First-principles data

Calculations on YScInN3 (#156) with DFT (PBEsol) yield a Voigt–Reuss–Hill shear modulus of 106.0 GPa, a Young's modulus E in the Hill approximation of 267.1 GPa, a C11 of 355.3 GPa, a C12 of 112.7 GPa and a C13 of 97.69 GPa. In the lab, CuCl (F-43m) shows a shear modulus of 8.78 GPa (zincblende, Hill average from single-crystal stiffnesses, ultrasonic pulse), a Young's modulus of 24.8 GPa, a C11 of 47 GPa (sphalerite, 300 K), a C12 of 36.3 GPa (cubic, single crystal, 298 K) and a C44 of 13.6 GPa (nantokite). Calculations on zinc-blende CuCl with DFT (PBEsol) yield a Voigt–Reuss–Hill shear modulus of 10.17 GPa, a Young's modulus E in the Hill approximation of 28.95 GPa, a C11 of 69.87 GPa, a C12 of 58.51 GPa, a C44 of 15.03 GPa and a highest zone-center phonon frequency of the computed cell of 255.0 cm^-1. As measured, NbB2 (P6/mmm) has a Young's modulus of 630 GPa. With DFT (PBEsol), we obtain for AlB2-type NbB2 a Voigt–Reuss–Hill shear modulus of 225.3 GPa, a Young's modulus E in the Hill approximation of 541.6 GPa, a C11 of 631.0 GPa, a C12 of 113.8 GPa, a C13 of 193.5 GPa and a C33 of 469.2 GPa. Measurements on SnO2 (P42/mnm) find a shear modulus of 101.67 GPa (rutile, 298 K, Hill average from single-crystal constants, ultrasonic pulse), a Young's modulus of 236 GPa (298 K), a C11 of 262 GPa (single crystal, ultrasonic pulse superposition), a C12 of 177.2 GPa (single crystal) and a C13 of 155.5 GPa (cassiterite (rutile structure), 298 K). Calculations on rutile SnO2 (starting from orthorhombic Pnnm) with DFT (PBEsol) yield a Voigt–Reuss–Hill shear modulus of 88.16 GPa, a Young's modulus E in the Hill approximation of 229.4 GPa, a C11 of 230.4 GPa, a C12 of 163.2 GPa and a C13 of 144.3 GPa. Calculations on Si2GeSn (#42) (-1.5% strain applied along the [010] axis) with DFT (PBEsol) yield a Voigt–Reuss–Hill shear modulus of 31.61 GPa, a Young's modulus E in the Hill approximation of 81.74 GPa, a strain energy of 1.206 meV/atom, a uniaxial stress (+ tensile, − compressive) of -1.000 GPa, a Poisson's ratio (Voigt–Reuss–Hill average) of 0.293 and a longitudinal sound velocity vl (polycrystalline) of 5.130 km/s. Calculations on PbCdSe2 (#166) with DFT (LDA) yield a Voigt–Reuss–Hill shear modulus of 28.49 GPa, a Young's modulus E in the Hill approximation of 74.90 GPa, a C11 of 104.8 GPa, a C12 of 47.66 GPa and a C13 of 51.95 GPa. With PET-OMAD-S (machine-learned potential), we obtain for WRe (#221) a Voigt–Reuss–Hill shear modulus of 91.26 GPa, a Young's modulus E in the Hill approximation of 250.6 GPa, a C11 of 397.7 GPa, a C12 of 294.8 GPa, a C44 of 133.9 GPa and a Poisson's ratio (Voigt–Reuss–Hill average) of 0.373. With PET-OMat-S+D3(BJ) (machine-learned potential), we obtain for ScYGaN3 (#156) a Voigt–Reuss–Hill shear modulus of 75.09 GPa, a Young's modulus E in the Hill approximation of 198.2 GPa, a C11 of 329.1 GPa, a C12 of 134.2 GPa, a C13 of 91.38 GPa and a C33 of 359.3 GPa. With SevenNet-l3i5 (machine-learned potential), we obtain for WNb2CN2 (#187) a Voigt–Reuss–Hill shear modulus of 71.71 GPa, a Young's modulus E in the Hill approximation of 196.8 GPa, a C11 of 428.4 GPa, a C12 of 228.4 GPa, a C13 of 163.8 GPa and a C33 of 360.4 GPa. With PET-OMAD-S (machine-learned potential), we obtain for BaSr3Cl8 (Pm-3m) a Voigt–Reuss–Hill shear modulus of 13.11 GPa, a Young's modulus E in the Hill approximation of 35.03 GPa, a highest zone-center phonon frequency of the computed cell of 205.2 cm^-1, a SrCl2–BaCl2 mixing energy (Fm-3m endmembers as reference) of 5.759 meV/atom, a Poisson's ratio (Voigt–Reuss–Hill average) of 0.336 and a longitudinal sound velocity vl (polycrystalline) of 4.003 km/s. Calculations on HfTa3C4 (#123) with PET-MAD-S 1.6 (machine-learned potential) yield a Voigt–Reuss–Hill shear modulus of 147.6 GPa, a Young's modulus E in the Hill approximation of 369.0 GPa, a C11 of 438.8 GPa, a C12 of 227.7 GPa, a C13 of 70.23 GPa and a C33 of 595.5 GPa. With PET-OMat-S (machine-learned potential), we obtain for WMoN2 (#156) a Voigt–Reuss–Hill shear modulus of 65.83 GPa, a Young's modulus E in the Hill approximation of 183.0 GPa, a C11 of 337.7 GPa, a C12 of 222.0 GPa, a C13 of 205.2 GPa and a C33 of 631.5 GPa. With DFT (PBEsol), we obtain for RbK3F4 (#221) a Voigt–Reuss–Hill shear modulus of 17.08 GPa, a Young's modulus E in the Hill approximation of 43.66 GPa, a highest zone-center phonon frequency of the computed cell of 222.7 cm^-1, a KF–RbF mixing energy (Fm-3m endmembers as reference) of 10.13 meV/atom, a Poisson's ratio (Voigt–Reuss–Hill average) of 0.278 and a longitudinal sound velocity vl (polycrystalline) of 4.326 km/s. Calculations on CrB-type CaSi with PET-OMAD-S (machine-learned potential) yield a Voigt–Reuss–Hill shear modulus of 41.00 GPa, a Young's modulus E in the Hill approximation of 98.13 GPa, a Poisson's ratio (Voigt–Reuss–Hill average) of 0.197, a longitudinal sound velocity vl (polycrystalline) of 6.644 km/s, a transverse wave speed cT in a polycrystalline solid of 4.083 km/s and a θD from the mean sound velocity of 471.7 K. With PET-OMAD-S (machine-learned potential), we obtain for ilmenite KSbO3 a Voigt–Reuss–Hill shear modulus of 32.33 GPa, a Young's modulus E in the Hill approximation of 83.70 GPa, a C11 of 162.3 GPa, a C12 of 75.91 GPa, a C13 of 26.39 GPa and a C33 of 83.84 GPa. Calculations on CsCl-type LiHg (#221) with PET-OMAD-S (machine-learned potential) yield a Voigt–Reuss–Hill shear modulus of 16.74 GPa, a Young's modulus E in the Hill approximation of 43.76 GPa, a C11 of 45.55 GPa, a C12 of 33.97 GPa, a C44 of 32.85 GPa and a Poisson's ratio (Voigt–Reuss–Hill average) of 0.307. With DFT (PBEsol), we obtain for ScAlN2 (#156) a Voigt–Reuss–Hill shear modulus of 61.84 GPa, a Young's modulus E in the Hill approximation of 164.6 GPa, a C11 of 270.6 GPa, a C12 of 127.2 GPa and a C13 of 133.1 GPa. Calculations on SnIn2 (#225) with DFT (PBEsol) yield a Voigt–Reuss–Hill shear modulus of 7.87 GPa, a Young's modulus E in the Hill approximation of 22.17 GPa, a C11 of 46.91 GPa, a C12 of 37.05 GPa, a C44 of 10.78 GPa and a Poisson's ratio (Voigt–Reuss–Hill average) of 0.408. With PET-OMAD-S (machine-learned potential), we obtain for CdZnTe2 (#160) a Voigt–Reuss–Hill shear modulus of 18.44 GPa, a Young's modulus E in the Hill approximation of 48.25 GPa, a C11 of 68.38 GPa, a C12 of 27.88 GPa, a C13 of 26.16 GPa and a C33 of 81.07 GPa. In experiments on unstrained AlAs (F-43m), the shear modulus is 44 GPa and the Young's modulus is 116 GPa. In experiments on unstrained AlAs (zincblende, F-43m), the Poisson's ratio is 0.3. Calculations on zinc-blende AlAs (-1% strain applied along the [111] axis) with DFT (PBEsol) yield a Voigt–Reuss–Hill shear modulus of 39.90 GPa, a Young's modulus E in the Hill approximation of 101.4 GPa, a strain energy of 0.911 meV/atom, a uniaxial stress (+ tensile, − compressive) of -1.260 GPa and a Poisson's ratio (Voigt–Reuss–Hill average) of 0.271. With SevenNet-l3i5 (machine-learned potential), we obtain for Zr2TaC2N (P-3m1) a Voigt–Reuss–Hill shear modulus of 131.7 GPa, a Young's modulus E in the Hill approximation of 336.7 GPa, a C11 of 422.6 GPa, a C12 of 167.1 GPa, a C13 of 173.2 GPa and a C33 of 403.9 GPa. Calculations on Sr2PdO3 (#71) with DFT (PBEsol) yield a Voigt–Reuss–Hill shear modulus of 62.81 GPa, a Young's modulus E in the Hill approximation of 158.4 GPa, a Poisson's ratio (Voigt–Reuss–Hill average) of 0.261, a longitudinal sound velocity vl (polycrystalline) of 5.615 km/s and a transverse wave speed cT in a polycrystalline solid of 3.193 km/s. In the lab, Al (Fm-3m) shows a shear modulus of 25 GPa (approximate), a Young's modulus of 70.6 GPa (fcc, 293 K), a C11 of 106.9 GPa (fcc, single crystal), a C12 of 61.3 GPa (cubic, single crystal, 298 K) and a C44 of 28.3 GPa (at room temperature, on a single crystal). Calculations on Al (#225) with PET-OMAD-S (machine-learned potential) yield a Voigt–Reuss–Hill shear modulus of 37.25 GPa, a Young's modulus E in the Hill approximation of 96.99 GPa, a C11 of 122.0 GPa, a C12 of 61.32 GPa, a C44 of 42.71 GPa and a highest zone-center phonon frequency of the computed cell of 324.1 cm^-1. With PET-OMAD-S (machine-learned potential), we obtain for B2 MgSc a Voigt–Reuss–Hill shear modulus of 23.13 GPa, a Young's modulus E in the Hill approximation of 59.61 GPa, a C11 of 56.01 GPa, a C12 of 42.52 GPa, a C44 of 49.28 GPa and a Poisson's ratio (Voigt–Reuss–Hill average) of 0.289.